1. rock-salt SrO (Fm-3m): PBE (remark: without LO-TO splitting) highest-frequency Γ mode without LO–TO splitting 191 cm^-1; vs experiment: highest zone-centre phonon = 224 cm⁻¹
2. PtBi (P63/mmc), on the lattice of PtSb: PET-OMAD-S (machine-learned potential) (remark: without LO-TO splitting) highest-frequency Γ mode without LO–TO splitting 182 cm^-1
3. Ge4HfSnO8 (P2/m): PBEsol calculated VBM–CBM gap 1.4 eV
4. HgZnTe2 (P-4m2): Stillinger-Weber (force field) V/N 31 Å³/atom